{"compound": "o-SiP", "method": "HSE06", "volume per atom [Å3/atom]": 23, "experimental value": "volume 20.64 Å³/atom (293 K, diffraction)"}